Computed values

When Sr2CrNbO6 [No. 12] is calculated with r2SCAN meta-GGA (remark: not the ground state), the formation energy per atom is -3.1 eV atom⁻¹.
We ran r2SCAN meta-GGA on Sc2PN [No. 166] and found that its formation energy per atom is -1.8 eV atom⁻¹.
When LuScGe2O7 [No. 5] is calculated with DFT-LDA (remark: doubtful: it includes the strain energy of another functional's geometry), the formation energy per atom is -2.9 eV atom⁻¹.
When LaRuCoB2 [No. 119] is calculated with r2SCAN meta-GGA, the formation energy per atom is -0.5 eV atom⁻¹.
When InAl2SbAs2 [No. 8] is calculated with DFT-LDA (remark: doubtful: it includes the strain energy of another functional's geometry), the formation energy per atom is -0.3 eV atom⁻¹.
We ran HSE06 hybrid DFT on Ta2Mo [P4/mmm] and found that its formation energy per atom is -0.1 eV atom⁻¹.
When K2GeSnBi2 [No. 156] is calculated with DFT (PBEsol), the formation energy per atom is -0.2 eV atom⁻¹.
We ran HSE06 hybrid DFT on NaAgH3 [No. 139] and found that its formation energy per atom is 0.1 eV atom⁻¹.
We ran vdW-DF on In2AlGaS4 [No. 121] and found that its formation energy per atom is -0.9 eV atom⁻¹.
We ran r2SCAN meta-GGA on magnesium silicide (Mg2Si) [No. 189] and found that its formation energy per atom is -0.1 eV atom⁻¹. In the lab, Mg2Si (Fm-3m) shows a formation enthalpy of -67 kJ/mol, or -0.23 eV/atom.
We ran r2SCAN meta-GGA on LuCuSnS3 [No. 11] and found that its formation energy per atom is -1.2 eV atom⁻¹.
When In6P5As [No. 115] is calculated with PET-OMAD-S (machine-learned potential), the formation energy per atom is -0.2 eV atom⁻¹.
We ran DFT (PBEsol) on SrSbO3 [No. 148] and found that its formation energy per atom is -2.1 eV atom⁻¹.
When Li3BiS4 [No. 121] is calculated with PET-MAD-S 1.6 (machine-learned potential), the formation energy per atom is -0.9 eV atom⁻¹.
We ran HSE06 hybrid DFT on Ca2RuNiGe2 [No. 115] and found that its formation energy per atom is -0.6 eV atom⁻¹.
We ran DFT (PBEsol) on Y3BiO2S4 [No. 8] and found that its formation energy per atom is -2.2 eV atom⁻¹.